DFT results

Task: estimate the DFT (PBE) result for BeB4 (Pnnm).
Answer: magnetic moment per atom 0.0 Bohr magnetons per atom

Task: estimate the r2SCAN+rVV10 result for Ca5As3H (P63/mcm).
Answer: magnetic moment per atom 0.0 Bohr magnetons per atom

Task: estimate the r2SCAN meta-GGA result for SrPt3 (Pm-3m).
Answer: magnetic moment per atom 0.0 Bohr magnetons per atom

Task: estimate the r2SCAN+U+rVV10 result for Fe5Cl12 (P2/m).
Answer: volume per atom 22 Å^3/atom

Q: What does HSE06 hybrid DFT give for CsCrWCl6 (Cm)?
A: The calculated E_gap is 2.7 eV.

Task: estimate the r2SCAN+rVV10 result for SrPbMnO4 (P4/mbm).
Answer: maximum local moment m_max 2.44 Bohr magnetons, saturation magnetization 0.00 T, unsigned degree of spin polarisation at E_F 0.0 % and energy advantage of parallel spin alignment over the best alternative arrangement -44 meV per magnetic atom

Q: What does an optimally tuned hybrid with spin-orbit coupling give for K2PdS2 (Immm)?
A: The calculated E_gap is 2.9 eV.

Q: What does r2SCAN meta-GGA give for AgCuMnTe2 (Cc)?
A: The magnetic moment per atom is 0.0 Bohr magnetons per atom.

Q: What does r2SCAN+U give for Mn2Ta2O9 (P1)?
A: The volume per atom is 11 Å^3/atom.

Q: What does r2SCAN meta-GGA give for CsLa2CuSe6 (C2/c)?
A: The volume per atom is 30 Å^3/atom.

In experiments on LiScMo3O8 (P3m1), the density is 5.51 g/cm³ (powder).
Task: estimate the r2SCAN meta-GGA result for LiScMo3O8 (P3m1).
Answer: D_calc 5.53 g cm⁻³, decomposition energy ΔE_d (compound minus competing phases) -28 meV/atom and cohesive energy of the solid 5.98 eV atom⁻¹

Q: What does r2SCAN meta-GGA give for Nd3Mn4Rh9B2 (P6/mmm) (remark: 4f moments left out)?
A: The magnetic moment per atom is 0.0 Bohr magnetons per atom.

Q: What does r2SCAN+rVV10 give for TlH2SI (Pmma)?
A: The magnetic moment per atom is 0.0 Bohr magnetons per atom.

When CaSO4·2H2O (C2/c) is measured, the density is 2.32 g/cm³ (gypsum, 293 K).
Q: What does r2SCAN+rVV10 give for gypsum (CaSO4·2H2O)?
A: The D_calc is 2.39 g cm⁻³, the decomposition energy ΔE_d (compound minus competing phases) is 2 meV/atom and the cohesive energy of the solid is 4.40 eV atom⁻¹.

Q: What does HSE06 hybrid DFT give for PbThBr6 (R-3)?
A: The calculated E_gap is 4.2 eV.

Q: What does DFT (PBE) give for CsVO2S (Pbcm)?
A: The volume per atom is 29 Å^3/atom.

Task: estimate the DFT (PBE) result for LiTi2Al (Fm-3m).
Answer: volume per atom 16 Å^3/atom

When BPO4 (tetragonal I-4) is measured, the electronic permittivity is 2.7 (single crystal, in the basal plane, 300 K, FTIR reflectivity).
Q: What does r2SCAN meta-GGA give for BPO4 (Cc)?
A: The r2SCAN electronic dielectric constant is 2.46.

Q: What does r2SCAN+U fit to orders, Monte Carlo give for Na2NiPdF6 (Pc) (transition: Néel)?
A: The Néel temperature from energy mapping is 245 K.

Task: estimate the r2SCAN+U result for LiMn2Cl6 (Fdd2).
Answer: volume per atom 23 Å^3/atom

Q: What does r2SCAN meta-GGA give for ThSb2 (P4/nmm)?
A: The D_calc is 8.82 g cm⁻³, the decomposition energy ΔE_d (compound minus competing phases) is -61 meV/atom, the cohesive energy of the solid is 4.60 eV atom⁻¹ and the DOS at the Fermi level is 0.34 per eV per atom.

Q: What does DFT (PBE) give for Cr2PSe3Br3 (Cc)?
A: The E_form is -0.5 eV atom⁻¹.

Task: estimate the HSE06 hybrid DFT result for Rb7Ca2Y7Se16 (R3m).
Answer: calculated E_gap 1.5 eV

Task: estimate the HSE06 hybrid DFT result for CdZnTe2 (I-42d).
Answer: calculated E_gap 1.8 eV

Task: estimate the r2SCAN meta-GGA result for beta-Nb2N.
Answer: G-modulus 134 GPa and elastic modulus 346 GPa

Q: What does r2SCAN+rVV10 give for RhSnS (P2_1/c)?
A: The G-modulus is 75 GPa and the elastic modulus is 189 GPa.

Task: estimate the r2SCAN+rVV10 result for NdTcB2O8 (P1).
Answer: E_form -2.5 eV atom⁻¹

Q: What does DFT (PBE) give for AgCrSe2 (R3m)?
A: The D_calc is 6.15 g cm⁻³, the decomposition energy ΔE_d (compound minus competing phases) is 22 meV/atom and the cohesive energy of the solid is 3.33 eV atom⁻¹.

Q: What does r2SCAN meta-GGA give for Heusler LiPd2Ge?
A: The magnetic moment per atom is 0.0 Bohr magnetons per atom.

Task: estimate the spin-polarised G0W0@HSE06 result for Na3Ni3PtO8 (C2/m) (start: HSE06).
Answer: energy of the lowest unoccupied d state relative to the CBM (G0W0 on HSE06) 0.00 eV

Task: estimate the HSE06 hybrid DFT result for Rb2AgVS4 (Fddd).
Answer: calculated E_g (direct) 2.48 eV

Task: estimate the HSE06 hybrid DFT result for HgCN2 (P21/c).
Answer: calculated E_gap 3.2 eV